Benchmark for SiP (Cmc21)

Volume. Calculations give 23.26 Å³/atom with HSE06. Measurements give 20.64 Å³/atom (293 K, diffraction).

Band gap. Calculations give 2.38 eV with HSE06. Measurements give 1.71 eV.

Formation energy. Calculations give -0.191 eV/atom with HSE06. In the lab it is -61.9 kJ/mol, or -0.321 eV/atom (formation enthalpy, 298 K) and -15 kcal/mol, or -0.325 eV/atom (formation enthalpy).

Density. Calculations give 2.11 g/cm³ with HSE06. In the lab it is 2.4 g/cm³ (powder).